Within r2SCAN+rVV10, CsAgZrTe3 (Cmcm) is found to have a bulk modulus of 29 GPa.

Within r2SCAN+rVV10, Ta8Ru (R-3) is found to have a bulk modulus of 220 GPa.

ZnSc2O4 spinel was studied in DFT-LDA, where its bulk modulus equals 177 GPa.

Within r2SCAN meta-GGA, Lu2Re3Si5 (P4/mnc) is found to have a bulk modulus of 183 GPa.

Within r2SCAN meta-GGA, Hf3InC2 (P63/mmc) is found to have a bulk modulus of 160 GPa.

NbGe (Cmcm) was studied in r2SCAN meta-GGA, where its bulk modulus equals 163 GPa.

Within r2SCAN meta-GGA, Pb2Mg(BO3)2 (C2/c) is found to have a bulk modulus of 70 GPa.

FeCu3Si8P12 (P1) was studied in r2SCAN meta-GGA, where its bulk modulus equals 103 GPa.

Hf2In (I4/mcm) was studied in r2SCAN meta-GGA, where its bulk modulus equals 112 GPa.

Within r2SCAN meta-GGA, BaPdGe2 (Pmmn) is found to have a bulk modulus of 58 GPa.

NbGaSi (Cmcm) was studied in r2SCAN+rVV10, where its bulk modulus equals 163 GPa.

Within r2SCAN meta-GGA, SrW31 (Fm-3m) is found to have a bulk modulus of 288 GPa.

Gd2GeB2O8 (P21/c) was studied in r2SCAN meta-GGA, where its bulk modulus equals 137 GPa.

Ir2Cu (P-3m1) was studied in r2SCAN meta-GGA, where its bulk modulus equals 291 GPa.

Within r2SCAN+rVV10, ScGe3Te6 (P21/m) is found to have a bulk modulus of 25 GPa.

Na8Si7O18 (R-3m) was studied in r2SCAN meta-GGA, where its bulk modulus equals 131 GPa.

Pd2MnSn (Fm-3m) was studied in r2SCAN meta-GGA, where its bulk modulus equals 141 GPa.

Mg16Co15SnGe16 (I-42m) was studied in r2SCAN meta-GGA, where its bulk modulus equals 87 GPa.

Mg2HgTe3 (Cmc21) was studied in r2SCAN meta-GGA, where its bulk modulus equals 38 GPa.

Within r2SCAN+U, clinopyroxene CaMnSi2O6 is found to have a bulk modulus of 107 GPa. Experiment gives it a bulk modulus of 97.3 GPa (single crystal, high-pressure single-crystal X-ray diffraction).

Within r2SCAN meta-GGA, VPt8 (I4/mmm) is found to have a bulk modulus of 267 GPa.

Within r2SCAN+rVV10, LaGaOSe2 (Pca21) is found to have a bulk modulus of 59 GPa.

Within r2SCAN+rVV10, NdSb3Se6 (P21/m) is found to have a bulk modulus of 32 GPa.

Within r2SCAN+rVV10, nevskite (BiSe) is found to have a bulk modulus of 36 GPa.